Simulation summary

formula & symmetry & system & lab value & theory & remark & result \\
\hline
SnAg$_2$Se$_2$Te & No. 36 & - & - & DFT-PBEsol & - & average volume per atom 28.6 A^3/atom \\
LiSeAsS & No. 8 & biaxially strained by +1% in the (100) plane & - & HSE06+BSE & - & median photon energy hν for optical transitions 1.661 eV \\
C2H6Zn & P21/c & - & - & HSE06+BSE & - & binding energy of the lowest zero-momentum exciton 1.455 eV; first bright exciton energy E$_X$ 4.654 eV; index of refraction at 589 nm (excitons included) 1.859 \\
Al6NP4As & P3m1 & at 6 GPa & - & DFT-r2SCAN & - & median photon energy hν for optical transitions 5.564 eV \\
RbKC2O2 & Cmcm & -1.5% uniaxial strain along [010] & - & mBJ & doubtful & directional harmonic mean hole mass ⟨1/m$_h$*⟩⁻¹ 4.008 m0 \\
GaMg$_5$Ag$_4$ & No. 123 & - & - & DFT-r2SCAN & doubtful: it relaxed to a cell whose proportions differ from the given one's by over 8% & heat of formation -0.20 eV atom⁻¹ \\
beta-KrF$_2$ & No. 136 & at p = 2 GPa & - & HSE06+D3 & - & calculated E$_g$ (direct) 5.312 eV; directional harmonic mean hole mass ⟨1/m$_h$*⟩⁻¹ 1.857 m0 \\
GaInCu$_2$S$_4$ & No. 121 & at p = 4.5 GPa & - & mBJ & - & m$_e$* 0.24 m0 \\
C26H12F6N2S4 & P-1 & - & - & HSE06+D3(BJ) & - & calculated band-gap energy 2.00 eV \\
C14H20MnN2S10 & P-1 & - & - & HSE06+D3(BJ) & without LO-TO splitting & maximum zone-center phonon frequency (no LO-TO splitting) 3247 cm-1 \\
NaVBr6 & F-43m & - & - & HSEsol & - & calculated E$_g$ (direct) 1.141 eV; median photon energy hν for optical transitions 2.225 eV \\
Pd$_6$NbTa & No. 187 & biaxially strained by -1% in the (11-20) plane & - & DFT-r2SCAN & - & strain component in the direction normal to (11-20) 0.843 % \\
NiPt$_2$Ti$_2$ZrGe$_3$ & No. 1 & P1 site ordering, fraction of unlike pairs = 56% & - & DFT-PBEsol & - & directional harmonic mean hole mass ⟨1/m$_h$*⟩⁻¹ 0.732 m0; G$_H$ 70.04 GPa; Hill-averaged Young's modulus 183.4 GPa; highest Γ-point phonon frequency of the simulation cell 295.7 cm-1; total-energy difference E − E(ordered Cm) -2.533 meV/atom; VRH Poisson's ratio 0.309 \\
Ti3Pt2NiSi3 & P3m1 & - & - & DFT-HSE06 & - & calculated E$_g$ (direct) 1.835 eV \\
AlInO$_3$ & No. 161 & biaxially strained by -1% in the (10-10) plane & - & DFT-r2SCAN & - & c-axis lattice parameter 13.20 angstrom; mass density 6.279 g/cc; mean nearest-neighbor separation 1.920 angstrom; smallest first-neighbour distance of indium 2.090 angstrom; longest center-to-vertex distance in the In coordination polyhedron 2.292 angstrom; strain component in the direction normal to (10-10) 0.675 % \\
GaIn$_3$Se$_4$ & No. 156 & -0.8% axial strain in the [11-20] direction & - & r²SCAN+D3(BJ) & - & unit-cell parameter a 3.950 angstrom; c-axis lattice parameter 16.75 angstrom; mass density 5.382 g/cc; mean nearest-neighbor separation 2.596 angstrom; smallest first-neighbour distance of selenium 2.515 angstrom; longest center-to-vertex distance in the Se coordination polyhedron 2.628 angstrom \\
Mg7Se5Te2 & R3m & - & - & DFT-HSE06 & - & calculated E$_g$ (direct) 2.453 eV \\
W$_2$TiMoS$_8$ & #25 & - & - & DFT (LDA) & doubtful: it includes the strain energy of another functional's geometry & heat of formation -1.17 eV atom⁻¹ \\
Pt$_2$NbSe$_4$Te$_2$ & No. 8 & +1% axial strain in the [010] direction & - & r²SCAN+rVV10 & - & mean density of states in a window of roughly ±0.2 eV centred on E$_F$ 0.469 states/eV per atom; strain energy E$_s$ 0.716 meV/atom; axial stress under uniaxial loading (tensile positive) 0.956 GPa \\
face-centered cubic Ir & - & biaxially strained by -3% in the (110) plane & - & MN12-SX & - & mean density of states in a window of roughly ±0.2 eV centred on E$_F$ 0.606 states/eV per atom; average v$_F$ 10.86 10⁵ m/s \\
Ge3Si4C5 & P3m1 & - & - & DFT-HSE06 & doubtful: it includes the strain energy of another functional's geometry & heat of formation 0.69 eV atom⁻¹ \\
PbZr$_3$C & No. 63 & biaxially strained by +1.6% in the (010) plane & - & DFT-r2SCAN & - & longest center-to-vertex distance in the C coordination polyhedron 2.375 angstrom; strain component in the direction normal to (010) -2.218 % \\
Pb$_2$Hg$_2$MgSe$_5$ & No. 119 & - & - & evGW0@r²SCAN & - & calculated band-gap energy 0.95 eV \\
Zn$_4$Mg$_2$Se$_4$TeS & No. 8 & - & - & PET-OMat-S (machine-learned potential) & - & average volume per atom 25.1 A^3/atom \\
PbO$_2$ & No. 225 & at p = 3 GPa & PbO2 (β, P42/mnm) at ambient pressure: optical gap = 1.7 eV & DFT-r2SCAN & - & calculated band-gap energy 0.00 eV \\
InCuBr$_4$ & No. 12 & - & - & r²SCAN+D3(BJ) & - & mass density 5.157 g/cc; mean nearest-neighbor separation 2.654 angstrom; unit-cell parameter a 12.65 angstrom; b-axis length 3.879 angstrom; c-axis lattice parameter 6.637 angstrom; conventional-cell β 100.2 degrees \\
BaSe$_2$Mo$_2$O$_{11}$ & No. 36 & biaxially strained by +1.5% in the (010) plane & BaSe2Mo2O11 (Cmc21): a = 15.883, b = 7.887, c = 7.78 Å (single crystal, single-crystal diffraction, on the paper's own axes) & DFT-PBEsol & - & unit-cell parameter a 16.14 angstrom; b-axis length 7.761 angstrom; c-axis lattice parameter 7.913 angstrom; mass density 4.445 g/cc; mean nearest-neighbor separation 1.801 angstrom; smallest first-neighbour distance of molybdenum 1.721 angstrom \\
WO3 & P-421m & -0.8% uniaxial strain along [001] & unstrained WO3 (P21/c): band gap = 2.75 eV & DFT-HSE06 & - & calculated band-gap energy 2.58 eV \\
PtNiO$_4$ & No. 164 & -3% axial strain in the [0001] direction & - & TM & doubtful: the gap is so narrow that the bands may be inverted & m$_e$* 1.12 m0 \\
Pd$_3$CoFe$_4$ & No. 123 & - & - & DFT-HSE06 & doubtful: it relaxed to a cell whose proportions differ from the given one's by over 8% & calculated band-gap energy 0.00 eV \\
Mn2B3 & Cmcm & spins alternating (001) planes & - & HSE12s & - & magnetic moment 0.00 Bohr magnetons per atom \\
PbMg$_3$SrN$_4$ & No. 8 & - & - & DFT-PBEsol & - & Debye temperature (elastic) 335.4 K \\